orthorhombic InGa$_{2}$Ge (space group #47) / optB88-vdW (remark: doubtful: it includes the strain energy of another functional's geometry) / enthalpy of formation: 0.15 eV/atom
orthorhombic CsMgAuTe$_{2}$ (space group #67) / r²SCAN+SOC / enthalpy of formation: -0.91 eV/atom
triclinic BiSb$_{3}$P$_{4}$S$_{4}$ (space group #1) / MACE-MPA-0+D3(BJ) (machine-learned potential) / enthalpy of formation: -0.08 eV/atom
orthorhombic Ge$_{4}$SnTe$_{5}$ (space group #71) / rVV10 (remark: doubtful: it includes the strain energy of another functional's geometry) / enthalpy of formation: -0.12 eV/atom
monoclinic LiNiO$_{2}$ (space group #14) / GGA-PBEsol / enthalpy of formation: -1.34 eV/atom; vs experiment: LiNiO2 (R-3m): formation enthalpy = -593.2 kJ/mol (powder, 298 K, high-temperature oxide melt drop solution calorimetry)
orthorhombic CuNCO (space group #63) / rev-vdW-DF2 / enthalpy of formation: 0.28 eV/atom
tetragonal WRh$_{4}$ (space group #139) / LDA / enthalpy of formation: -0.08 eV/atom
Y6SbAs3Se2 (space group C2) / optB88-vdW (remark: doubtful: it includes the strain energy of another functional's geometry) / enthalpy of formation: -1.69 eV/atom
C15b ZrCu$_{5}$ / LDA / enthalpy of formation: -0.15 eV/atom
trigonal CaAl$_{2}$C$_{2}$ (space group #164) / r²SCAN+D3(BJ) / enthalpy of formation: -0.40 eV/atom
tetragonal Sr$_{2}$Ir$_{2}$InSi (space group #99) / r²SCAN+SOC / enthalpy of formation: -0.59 eV/atom
rhombohedral TlTaF$_{6}$ (space group #166) / rSCAN (remark: doubtful: it includes the strain energy of another functional's geometry) / enthalpy of formation: -3.20 eV/atom
rhombohedral Cd$_{4}$HgTe$_{5}$ (space group #160) / rVV10 (remark: doubtful: it includes the strain energy of another functional's geometry) / enthalpy of formation: -0.31 eV/atom
Sn3Ge4S3Se4 (space group R3m) / SevenNet-l3i5 (machine-learned potential) / enthalpy of formation: -0.30 eV/atom
tetragonal Hf$_{2}$TaIn (space group #123) / PET-OMat-S (machine-learned potential) / enthalpy of formation: -0.10 eV/atom
orthorhombic HfZr$_{3}$N$_{4}$ (space group #47) / GGA-PBEsol / enthalpy of formation: -1.92 eV/atom